Calculated properties

SevenNet-l3i5 (machine-learned potential) predicts that HfSi2GeO8 (space group Cmm2) has a volume of 9.6 Å³/atom.
r²SCAN predicts that CaAuSb (space group P6_3mc, no. 186) (-2.4% axial strain in the [1-100] direction) has a volume of 25.0 Å³/atom. Experiment gives unstrained CaAuSb (P63/mmc) a volume of 23.85 Å³/atom (diffraction).
PET-OMat-S (machine-learned potential) predicts that spinel nickel orthogermanate has a volume of 10.3 Å³/atom.
HSE gives Mn2CoPt9 (space group P-3m1, no. 164) (remark: not the ground state) a volume of 14.9 Å³/atom.
HSE predicts that ordered Sn1.5Ge1.5C (space group R3m, no. 160) has a volume of 19.0 Å³/atom.
GGA-PBEsol gives FePtNi4 (space group P2/m) a volume of 11.4 Å³/atom.
BEEF-vdW predicts that RbCl2F (space group P4/mmm, no. 123) has a volume of 29.3 Å³/atom.
GGA-PBEsol gives ordered Sn1.5Ge0.5C (space group I-4m2, no. 119) a volume of 19.6 Å³/atom.
vdW-DF-cx predicts that MnB (space group Cmcm) has a volume of 8.2 Å³/atom. When MnB (Pnma) is measured, the volume is 8.59 Å³/atom (300 K, diffraction).
PET-OMAD-S (machine-learned potential) gives ordered ScTe0.5Se0.5 (space group P-6m2, no. 187) (+3% axial strain in the [0001] direction) a volume of 22.2 Å³/atom.
r²SCAN predicts that Cd2Hg2SeS2Te (space group Pm, no. 6) has a volume of 28.8 Å³/atom.
HSE predicts that Sr2IrPtC2 (space group Pmmm, no. 47) has a volume of 19.9 Å³/atom.
r²SCAN gives LiOsF6 (space group P312, no. 149) a volume of 11.9 Å³/atom.
PET-OMat-S (machine-learned potential) gives Sc5Co4Fe (space group P4/mmm, no. 123) a volume of 15.2 Å³/atom.
SCAN predicts that ordered Si0.5Ge0.375Sn0.125 (space group P3m1, no. 156) has a volume of 22.7 Å³/atom.
r²SCAN predicts that V4GaC2As (space group P-6m2) has a volume of 11.8 Å³/atom.